When the (111) surface of CuRu3 (Pm-3m) (4.3 Å film) is calculated with DFT (PBEsol), the calculated VBM–CBM gap is 0.00 eV. Experimentally, SnSe (Pnma) has a band gap of 0.94 eV (orthorhombic Pnma layered, powder, 300 K, diffuse reflectance). We ran r²SCAN+rVV10 on orthorhombic tin monoselenide (Pnma, No. 62) and found that its calculated VBM–CBM gap is 0.81 eV. In the lab, Mg0.5Zn0.5O (alloy) shows a band gap of 4.5 eV (film, metastable solid solution). We ran HSE06@PBE on a (110) slab of MgZnO$_2$ (magnesium zinc oxide) (P4/mmm, No. 123) (10.6 Å thick film) and found that its calculated VBM–CBM gap is 3.01 eV. When bulk Sc2Se3 (Fddd) is measured, the band gap is 2.13 eV. When a (010) slab of scandium(III) selenide (Sc$_2$Se$_3$) (Pnma, No. 62) (3.8 Å thick film) is calculated with HSE06 hybrid DFT, the calculated VBM–CBM gap is 3.15 eV. We ran r2SCAN meta-GGA on KScO$_2$ (potassium scandium oxide) (R-3m, No. 166) and found that its calculated VBM–CBM gap is 4.19 eV. As measured, bulk CdSe (zincblende, F-43m) has a band gap of 1.7 eV (300 K). We ran PBE0@PBE on sphalerite-type cadmium selenide(110) surface (4.3 Å thick film) and found that its calculated VBM–CBM gap is 3.45 eV. Experiment gives InSbSe3 (Pnma) a band gap of 0.92 eV (optical measurement). When InSbSe$_3$ (C2/m, No. 12) is calculated with HSE06 hybrid DFT, the calculated VBM–CBM gap is 0.00 eV. Experimentally, Al0.5In0.5N (alloy, wurtzite, P63mc) has an optical gap of 2.56 eV (film, sputtered on sapphire, degenerate n-type 10^20-10^21 cm-3, Burstein-Moss shifted). When a (11-20) slab of InAlN$_2$ (indium aluminum nitride) (P3m1, No. 156) (4.9 Å thick film) is calculated with PBE0@PBE, the calculated VBM–CBM gap is 2.53 eV.